{"formula": "TaMnSe5", "sg": "P21/m, #11", "case": "+1.5% uniaxial strain along [010]", "xc": "HSE", "remark": "not the ground state", "computed band gap [eV]": 0.0}
{"formula": "Sc4N2Te3", "sg": "Pnma", "case": "+1.5% uniaxial strain along [100]", "xc": "LDA", "computed band gap [eV]": 0.8}
{"formula": "CdHgSSe", "sg": "Pmm2", "xc": "revTPSS", "remark": "doubtful: the gap is so narrow that the bands may be crossed or inverted", "computed band gap [eV]": 0.1}
{"formula": "Nb3CrN3", "sg": "Immm, #71", "xc": "r2SCAN+rVV10", "computed band gap [eV]": 0.0}
{"formula": "YFeIrSi2", "sg": "I-4m2, #119", "case": "-1% biaxial strain in the (001) plane", "xc": "HISS+SOC", "computed band gap [eV]": 0.0}
{"formula": "Zr2Mo3Ni", "sg": "R-3m", "xc": "GGA-PBEsol", "computed band gap [eV]": 0.0}
{"formula": "NiPtF6", "sg": "R-3, #148", "xc": "r²SCAN", "computed band gap [eV]": 2.2}
{"formula": "C10H24N2NiO6", "sg": "C2, #5", "case": "at 3 GPa", "xc": "HSE", "computed band gap [eV]": 5.5}
{"formula": "Rb2MgIBr3", "sg": "Immm, #71", "case": "at 6 GPa", "xc": "GGA-PBEsol", "computed band gap [eV]": 3.7}
{"formula": "Al2SiO5", "sg": "Pnnm", "xc": "GW (G0W0 from HSE06)", "computed band gap [eV]": 8.2, "experimental value": "band gap = 9.2 eV (andalusite, 300 K, normal-incidence specular reflectance)"}
{"formula": "Ba2CdS3", "sg": "Pnma, #62", "case": "+5.4% shear strain between [100] and [001]", "xc": "HSE06@PBE", "computed band gap [eV]": 3.0}
{"formula": "Pd6MnNiS8", "sg": "P2/m, #10", "case": "+0.5% uniaxial strain along [100]", "xc": "BEEF-vdW", "computed band gap [eV]": 0.0}
{"formula": "NbMoGa6", "sg": "P4/mmm, #123", "xc": "HSE", "computed band gap [eV]": 0.0}
{"formula": "RuCo2Al3", "sg": "P4/mmm, #123", "xc": "MVS", "computed band gap [eV]": 0.0}
{"formula": "Rb2GeSb2", "sg": "Ibam, #72", "xc": "HSE", "computed band gap [eV]": 1.1}
{"formula": "Pb6Se5", "sg": "C2/m", "xc": "HSE", "computed band gap [eV]": 0.0}
{"formula": "YGe3", "sg": "Cmcm, #63", "case": "at 4 GPa", "xc": "r2SCAN+D3(BJ)-ATM", "computed band gap [eV]": 0.0}
{"formula": "Ba2ZnAsSb", "sg": "Cmc21, #36", "case": "on the lattice of Sr2ZnAsSb", "xc": "HSE", "computed band gap [eV]": 0.5}
{"formula": "gamma-Si3N4", "sg": "Fd-3m", "case": "-1.5% biaxial strain in the (111) plane", "xc": "DD-RSH-CAM", "computed band gap [eV]": 5.5, "experimental value": "unstrained Si3N4 (cubic spinel, Fd-3m): band gap = 4.8 eV (powder, soft X-ray absorption and emission spectroscopy)"}
{"formula": "In2Ga3As2P3", "sg": "Imm2, #44", "xc": "HSE", "computed band gap [eV]": 1.5}
{"formula": "Ba2HfNbO6", "sg": "Fm-3m, #225", "case": "+3% biaxial strain in the (111) plane", "xc": "PBEsol+DMFT", "computed band gap [eV]": 0.0}
{"formula": "Ba2Co3Sb2O2", "sg": "I4/mmm, #139", "xc": "HSE", "computed band gap [eV]": 0.0}
{"formula": "PdSiSe3", "sg": "C2/m, #12", "case": "-1% uniaxial strain along [100]", "xc": "GW (G0W0 from r2SCAN)", "computed band gap [eV]": 2.0}
{"formula": "C2H6N10S2", "sg": "P-1", "case": "+1% biaxial strain in the (001) plane", "xc": "optB88-vdW", "computed band gap [eV]": 2.2}
{"formula": "PbHfO3", "sg": "Ima2, #46", "xc": "GGA-PBEsol", "computed band gap [eV]": 1.9, "experimental value": "PbHfO3 (perovskite, Pbam): band gap = 3.4 eV (optical measurement)"}
{"formula": "EuCo4As3", "sg": "P4/mmm, #123", "xc": "r²SCAN", "computed band gap [eV]": 0.0}
{"formula": "CrRu2Rh6", "sg": "C2/m", "case": "+2.4% biaxial strain in the (001) plane", "xc": "r2SCAN+rVV10", "computed band gap [eV]": 0.0}
{"formula": "RuIrNi4Al2C", "sg": "P4/mmm", "xc": "PBEsol+DMFT", "computed band gap [eV]": 0.0}
{"formula": "Al6N5As", "sg": "R3, #146", "case": "-0.5% biaxial strain in the (0001) plane", "xc": "r²SCAN", "computed band gap [eV]": 2.8}
{"formula": "WInO4", "sg": "Cmmm, #65", "xc": "AM05", "computed band gap [eV]": 0.0}
{"formula": "RhSnTe", "sg": "P21/c, #14", "case": "+3% biaxial strain in the (010) plane", "xc": "GGA-PBEsol", "computed band gap [eV]": 0.1}
{"formula": "GeI3", "sg": "R-3, #148", "case": "at 8 GPa", "xc": "HSE06+D3", "computed band gap [eV]": 2.0}